DFT results

With vdW-DF-cx, we obtain for AlB2-type VB2 in P6/mmm a ΔEf of -0.78 eV/atom. Experiment gives it a formation enthalpy of -48.7 kcal/mol (298 K). Calculations on tetragonal RbNbO3 in P4mm with PBEsol yield a shear modulus (VRH average) of 30.82 GPa, an E_VRH of 78.80 GPa, a c11 of 165.9 GPa, a c12 of 107.6 GPa and a c13 of 48.13 GPa. With AM05, we obtain for cubic SrSnO3 in Pm-3m a volume of 13.5 Å³/atom. Experiment gives SrSnO3 (Pnma) a volume of 13.13 Å³/atom (diffraction). Calculations on HfV3Si8 in Amm2 with PET-OMAD-S (machine-learned potential) yield a volume of 13.5 Å³/atom. With HSE06, we obtain for cubic perovskite SrTiO3 (uniaxial strain ∥ [001]: -2%) a computed minimum direct band gap of 3.619 eV. Experimentally, unstrained SrTiO3 (cubic perovskite, Pm-3m) has a smallest direct gap of 3.75 eV (Γ-Γ). Calculations on rhombohedral GaAl3O6 in R3 (uniaxial strain ∥ [11-20]: +1%) with HSE06@PBE yield a computed band gap Eg of 6.53 eV. Experimentally, GaAl3O6 (alloy, R-3c) has a band gap of 7.88 eV (film, XPS energy-loss onset). With PET-OMat-S (machine-learned potential), we obtain for Ba2Hf2Bi3Br3 in P-6m2 (remark: without LO-TO splitting) a highest optical phonon frequency at Γ of 169 cm^-1. Calculations on Rb2TeBrF6 in Fm-3m with PBEsol yield a ΔEf of -2.00 eV/atom. With rev-vdW-DF2, we obtain for tetragonal TaN in I41md (+2% equibiaxial strain in (001)) a computed minimum direct band gap of 0.756 eV. With LDA, we obtain for tetragonal Ba2Cu3O4Cl2 in I4/mmm a N(E) within ~0.4 eV of EF of 0.286 states/eV per atom. Calculations on Al with LDA yield a N(E) within ~0.2 eV of EF of 0.374 states/eV per atom, an average Fermi velocity of 14.89 10⁵ m/s, a shear modulus (VRH average) of 42.10 GPa, an E_VRH of 109.9 GPa, a c11 of 145.7 GPa and a c12 of 68.08 GPa. Experimentally, it has a shear modulus of 25 GPa (fcc, 298 K), a Young's modulus of 68 GPa (wrought/cast), a C11 of 108 GPa (fcc) and a C12 of 60.4 GPa (at room temperature, on a single crystal). Calculations on monoclinic Fe9CoPtPd in Pm (uniaxial strain ∥ [001]: -1.6%) with EAM (force field) yield a strain energy of 2.044 meV/atom and an axial stress under uniaxial loading (tensile positive) of -3.419 GPa. With HSE06@PBE, we obtain for Cs2SnBr3I3 in R3m (+2% biaxial strain in the (11-20) plane) a computed minimum direct band gap of 1.414 eV. Experiment gives unstrained Cs2SnBr3I3 (cubic, Fm-3m) a band gap of 1.43 eV. Calculations on monoclinic PdTeSe in P21/c (uniaxial strain ∥ [001]: +0.8%) with SevenNet-0 (machine-learned potential) (remark: doubtful: this method may have relaxed the cell to another structure than the given one) yield a volume of 22.8 Å³/atom. With LDA, we obtain for cubic LaAlO3 in Pm-3m a frequency of the lowest Γ-point optical mode (negative values denote imaginary frequencies) of 163.7 cm^-1. With PBE, we obtain for cubic TmMg in Pm-3m (remark: doubtful: the average over energy may be far from the value at the Fermi level itself, and can even change the other way) a N(E) within ~0.2 eV of EF of 4.133 states/eV per atom, an average Fermi velocity of 0.952 10⁵ m/s and a spin polarization near EF of -79.78 %.